formula; space group; system; method; remark; effective mass of electrons [m₀]; measured
InAlB2N4; Pm; -; PBE; -; 0.32; -
YScAlN3; Cm; +3% uniaxial strain along [010], other dimensions held; r²SCAN; doubtful; 0.34; -
GaN; P63/mmc; pressure: 1.5 GPa; rev-vdW-DF2; -; 0.18; GaN (P63mc) at ambient pressure: electron mass = 0.22 m_e (300 K, experimental literature value)
Cu2ScAlO4; C2/m; uniaxial strain ∥ [010]: +1%, transverse dimensions constant; r²SCAN; -; 0.66; -
ScCu4In3O8; C2/m; +0.8% equibiaxial strain in (001); PBE; -; 0.51; -
CdCl2-type NiCl2; -; (0001) in-plane biaxial strain of -3%, no out-of-plane cell relaxation; LDA; doubtful; 1.30; -
La5YO9; R3; -; rSCAN; -; 1.19; -
ordered MoSe1.75Te0.25; Pm; -; GFN1-xTB (tight binding); doubtful: it relaxed to a cell whose proportions differ from the given one's by over 8%; 1.01; -
ordered MoS0.5Se0.5Te; Cm; [100], [010] shear strain component = +2.25%; rVV10; doubtful: the k-points may have missed a band edge, or a crossing of bands; 0.74; -
Li3NbO4; Pnma; on the lattice of Li3VO4; PBEsol; doubtful; 1.09; -
InGaScAlO6; Cm; -; PBEsol; -; 0.32; -
Cs2PbSnI6; P4/m; -; revPBE+D3(BJ); -; 0.12; -
HfO2; C2/m; (100) in-plane biaxial strain of +1.6%, no out-of-plane cell relaxation; vdW-DF2; -; 2.03; -
W2MoO9; Cmmm; (001) in-plane biaxial strain of +3.6%, no out-of-plane cell relaxation; PBE; doubtful: the gap is so narrow that the bands may be inverted; 0.24; -
ordered Mg0.25Zn0.75S0.5Se0.5; P3m1; pressure: 2 GPa; GLLB-SC; -; 0.19; -
HfZrSe4; -; sheet, -2.4% uniaxial strain in its plane, at right angles to a shortest lattice vector; GLLB-SC; -; 0.30; -
TiSi2C3; P3m1; -1.5% equibiaxial strain in (0001); GLLB-SC; -; 0.76; -
PbCaSn2O6; I-42m; -; SCAN; -; 0.39; -
Pb2BiTaO6; Amm2; +0.5% biaxial strain in the (001) plane; PBEsol; -; 0.52; -
PdPtS4O10; P-1; with the lattice vectors of PdPtSe4O10; rVV10; -; 2.76; -
W3MoSe4Te4; Pmm2; +1.5% biaxial strain in the (010) plane; PBE+D3(BJ); doubtful; 0.48; -
TiSiC2; P3m1; -; revPBE; -; 0.93; -
CaCO3; Pnma; -0.8% biaxial strain in the (001) plane; r²SCAN+D3(BJ); -; 1.28; -
CuGaCl2Br2; Cm; -; LDA; doubtful; 0.40; -